Simulation summary

rock-salt HK, (001) slab, 11.2 Å thick film; optB88-vdW (remark: doubtful); theoretical VBM–CBM gap 3.64 eV
AlIn2N4Sc, (010)-cut slab, around 8 Å in thickness, indices relative to the ordered structure's axes; HSEsol; theoretical VBM–CBM gap 2.21 eV
As5Ga4In [Imm2]; DFT-HSE06; theoretical VBM–CBM gap 0.70 eV; vs observed: Ga0.8In0.2As (alloy, F-43m): band gap = 1.13 eV (film, 300 K, direct, epitaxial single crystal on (100) GaAs, n = 1e17 to 1e18 cm-3, electroreflectance)
AsIn2P [I-42d], (110) slab, 8.5 Å thick film; HSE06@PBE; theoretical VBM–CBM gap 1.65 eV
CuPt-ordered AsGa2P, (11-20) slab, 3.9 Å thick film; HSE06@PBE; theoretical VBM–CBM gap 2.38 eV; vs observed: bulk GaP0.5As0.5 (alloy, F-43m): band gap = 2.05 eV
O2Sn, (001)-cut slab, roughly 8 Å in thickness, outermost Sn sites occupied by Hf; DFT (LDA); theoretical VBM–CBM gap 1.62 eV
CdMgZn2O4 [Amm2]; RPBE+D3; theoretical VBM–CBM gap 0.86 eV
LiORb [P6_3/mmc], (11-20) slab, 5.1 Å thick film; DFT (LDA); theoretical VBM–CBM gap 1.19 eV
GaInPSb [R3m], (11-20) slab, 8.4 Å thick film; RPBE; theoretical VBM–CBM gap 0.94 eV
Ge4Se3S, sheet; HSEsol; theoretical VBM–CBM gap 1.40 eV
Be2SeTe [P-4m2]; PBE0@PBE; theoretical VBM–CBM gap 3.20 eV
WGeSi [I4mm], (100) surface, 6.6 Å film; WC; theoretical VBM–CBM gap 0.00 eV
orthorhombic PdSi, (100) slab, 11.1 Å thick film; PW91; theoretical VBM–CBM gap 0.00 eV; vs observed: bulk PdSi (B31, Pnma): band gap = 0 eV (a metal, no gap)
AlBiO3 [R-3], (11-20) slab, 10.1 Å thick film; DFT-PBEsol; theoretical VBM–CBM gap 2.56 eV
Al2H8Mg [P-3m1], atomically thin sheet, thickness 1 layer; HSEsol; theoretical VBM–CBM gap 5.88 eV
LaSi8Sr3 [C222]; DFT (LDA); theoretical VBM–CBM gap 0.00 eV
4H-SnS2 [P63mc], sheet, 1 layer; PBE+D3(BJ); theoretical VBM–CBM gap 1.57 eV; vs observed: bulk SnS2 (4-layer polytype, P63mc): band gap = 2.22 eV (optical absorption)
Ge2SiSn [R3m], (11-20) slab, H-passivated thin film, t = 8.2 Å; WC; theoretical VBM–CBM gap 1.04 eV
SSeSn [P3m1], atomically thin sheet, thickness 1 layer; DFT (LDA); theoretical VBM–CBM gap 0.85 eV; vs observed: SSeSn (alloy, P-3m1): band gap = 1.59 eV (nanostructure, diffuse reflectance)
MgZnO2 [R3m], (11-20) surface, 4.8 Å film; HSE03; theoretical VBM–CBM gap 3.31 eV; vs observed: Mg0.5Zn0.5O (alloy): band gap = 4.5 eV (film, metastable solid solution)
SSeW [R3m], atomically thin sheet, 3L; HSE06@PBE; theoretical VBM–CBM gap 0.99 eV; vs observed: SSeW (R3m): optical gap = 1.84 eV (film, 1 layer, photoluminescence band centre)
SiSn [I-4m2], (100) slab, 16.1 Å thick film; PBE+SOC; theoretical VBM–CBM gap 0.00 eV
N2NbTi [P-6m2], (11-20) slab, 4.4 Å thick film; DFT-PBE; theoretical VBM–CBM gap 0.00 eV
As2GaIn2Sb [P3m1], (11-20) slab, 4.4 Å thick film; DFT-PBE; theoretical VBM–CBM gap 1.31 eV
BInNSb [P3m1]; DFT-PBEsol; theoretical VBM–CBM gap 0.00 eV
Al2As3Ga [P3m1], (11-20) slab, 4.0 Å thick film; PBE0@PBE; theoretical VBM–CBM gap 3.25 eV
Cd3HgTe5Zn [Cm]; PBE0@PBE; theoretical VBM–CBM gap 1.54 eV
SnGe2Si5 [Amm2]; DFT-PBEsol; theoretical VBM–CBM gap 0.00 eV
C2GeSi2Sn [Cm], (010) slab, 3.4 Å thick film; vdW-DF-C09; theoretical VBM–CBM gap 1.29 eV
PtS2Se2Sn [C2/m], atomically thin sheet, 2L; HSE06@PBE; theoretical VBM–CBM gap 1.16 eV
NiZn, (110)-cut slab, roughly 8 Å in thickness, outermost Zn sites occupied by Pt; DFT-PBEsol; theoretical VBM–CBM gap 0.00 eV
AgMg3 [P6_3/mmc], (0001) slab, 7.3 Å thick film; DFT-PBEsol; theoretical VBM–CBM gap 0.00 eV; vs observed: bulk AgMg3 (phase not stated): band gap = 0 eV (metallic, no gap)